DFT results

monoclinic AuSi (#12) by DFT (r2SCAN) => heat of formation -0.02 eV/atom
La3Rh2Si3 (Cmcm) by DFT (r2SCAN) => heat of formation -0.90 eV/atom
monoclinic Ag₂Mg₃(AsO₄)₃ (#15) by DFT (r2SCAN) => heat of formation -1.75 eV/atom
triclinic C₁₂H₁₃NO₄S (#2) by r²SCAN+rVV10 => heat of formation -0.26 eV/atom
cubic V₂WCr (#216) by DFT (r2SCAN) => heat of formation 0.01 eV/atom
rhombohedral Ca₄Hg₃Cd (#166) by DFT (r2SCAN) => heat of formation -0.55 eV/atom
Ba2FeTiO6 (Fm-3m) by r²SCAN+U => heat of formation -2.76 eV/atom
monoclinic SrPb₃I₂Br₆ (#12) by r²SCAN+rVV10 => heat of formation -1.26 eV/atom
hexagonal WGaAl₄ (#182) by DFT (r2SCAN) => heat of formation -0.13 eV/atom
monoclinic Sr₂AuP₂ (#12) by r²SCAN+rVV10 => heat of formation -1.06 eV/atom
tetragonal NbNi₂Rh (#123) by DFT (r2SCAN) => heat of formation -0.37 eV/atom
Sr3Ag2Au4 (C2/m) by DFT (r2SCAN) => heat of formation -0.64 eV/atom
rhombohedral BaSnO₃ (#166) by DFT (r2SCAN) => heat of formation -2.35 eV/atom
tetragonal Sc₃SnO (#127) by DFT (r2SCAN) => heat of formation -1.63 eV/atom
BaCu2S2 (Fddd) by DFT (r2SCAN) => heat of formation -1.07 eV/atom
tetragonal Y₅Ru₄Cu (#123) by DFT (r2SCAN) => heat of formation -0.31 eV/atom
tetragonal Y₂MgPd₄Ge₃ (#115) by DFT (r2SCAN) => heat of formation -0.82 eV/atom
LaCe2CuN4 (Cmcm) by DFT (r2SCAN) => heat of formation -1.33 eV/atom
PtAg8Au2 (Immm) by DFT (r2SCAN) => heat of formation 0.02 eV/atom
orthorhombic MgPt₃ (#65) by DFT (r2SCAN) => heat of formation -0.57 eV/atom; vs expt.: MgPt3 (Pm-3m): formation enthalpy -178 kJ/mol (powder, 298 K, solution calorimetry in tin)
Mg8CuAu2 (Immm) by DFT (r2SCAN) => heat of formation -0.28 eV/atom
Rh3Zn4 (R-3) by DFT (r2SCAN) => heat of formation -0.45 eV/atom
monoclinic K₃Sr₂PdO₆ (#12) by DFT (r2SCAN) => heat of formation -1.69 eV/atom
triclinic La₄Ru₂In (#1) by DFT (r2SCAN) => heat of formation -0.36 eV/atom
Y8GeSi3Te4 (R-3m) by r²SCAN+rVV10 => heat of formation -1.34 eV/atom
tetragonal Sc₅CoCu₄ (#123) by DFT (r2SCAN) => heat of formation -0.28 eV/atom
orthorhombic Sc₆Rh₂Ag (#71) by DFT (r2SCAN) => heat of formation -0.52 eV/atom
orthorhombic KO₄H₄F (#61) by DFT (r2SCAN) => heat of formation -1.03 eV/atom
monoclinic Ca₃Ce₂ZrP₆ (#12) by DFT (r2SCAN) => heat of formation -1.50 eV/atom
orthorhombic Rb₄I₃Br (#65) by r²SCAN+rVV10 => heat of formation -1.77 eV/atom
hexagonal Sc₆NbTe₂ (#189) by DFT (r2SCAN) => heat of formation -0.60 eV/atom
trigonal Ag₃Br₂Cl (#156) by r²SCAN+rVV10 => heat of formation -0.43 eV/atom